Calculated properties

compound  symmetry  system  measured  theory  average volume per atom [Å³ per atom]
SiO2  P6322  +1.2% biaxial strain in the (10-10) plane  unstrained SiO2 (P3221): volume = 12.56 Å³/atom (diffraction)  DFT (LDA)  15.0
PtHgO2 (platinum mercury oxide)  P21/c, no. 14  uniaxial strain ε = +1% along [010]  -  DFT-PBEsol  14.9
zinc-blende BeSe  F-43m  -  -  DFT-PBEsol  16.9
In3P2As  P3m1  -  -  DFT (r2SCAN)  26.6
ZrSiC2  P63mc, no. 186  -  -  DFT-PBE  13.4
intermetallic CoCu  P-6m2, no. 187  -1.6% isotropic strain within the (11-20) plane  -  DFT-PBEsol  10.7
MgZnNBr  R3m, no. 160  pressure: 1.5 GPa  -  PBE+D3(BJ)  14.5
InGa5N6 (indium gallium nitride)  R3, no. 146  +0.8% isotropic strain within the (11-20) plane  -  DFT-PBE  12.6